compound & symmetry & system & method & remark & result & lab value \\
\hline
4H-SnS2 & P63mc & sheet, 3 layers & optB86b-vdW & - & ionization energy 6.83 eV & SnS2 (P-3m1): ionisation energy = 6.44 eV (single crystal, 300 K, slight surface contamination, possible band bending, XPS) \\
(100) FeNiB$_2$ surface & #31 & 7.7 Å thick layer & PBE & doubtful & density of states within about 0.2 eV of the Fermi level 0.511 states/eV per atom & - \\
ZrTa$_5$Au$_2$ & #115 & - & EAM (force field) & - & bulk modulus 170 GPa & - \\
CoPdNi & P3m1 & (11-20) surface, 5.3 Å film & r2SCAN & - & density of states within about 0.2 eV of the Fermi level 0.889 states/eV per atom; spin polarisation near the Fermi level -69.23 %; largest spin moment on one atom 2.127 μB & - \\
(010) ZrTi$_3$N$_4$ surface & #12 & 6.1 Å thick layer & PBE & - & work function 2.78 eV & - \\
Y$_3$Fe$_2$ & #176 & - & PBE+rVV10L & - & net moment 0.10 μB/atom & - \\
GeSiO4 & I-4 & neutral Si vacancy, 30-atom cell, from the pure elements & PET-OMat-S (machine-learned potential) & - & defect formation energy 12.11 eV & - \\
(11$\bar{2}$0) anti-CdI2-type Ti$_2$O surface & - & 6.0 Å thick layer & PBE & - & density of states within about 0.2 eV of the Fermi level 1.052 states/eV per atom & - \\
α-quartz GeO2 & P3121 & - & rigid-ion Morse (force field) & - & volume 16.6 Å³/atom & volume = 13.54 Å³/atom (298 K, diffraction) \\
(110) B1 ScN surface & - & 4.7 Å thick layer & PET-MAD-S 1.6 (machine-learned potential) & - & surface energy 3.35 J/m2 & - \\
In2GeSiO7 & Cm & neutral Ge interstitial, 33-atom cell & PBE+D3(BJ) & doubtful & calculated widest gap near the Fermi level 0.967 eV & - \\
OsFe$_2$NiB$_4$ & #6 & - & PBEsol & - & calculated band gap 0.00 eV & - \\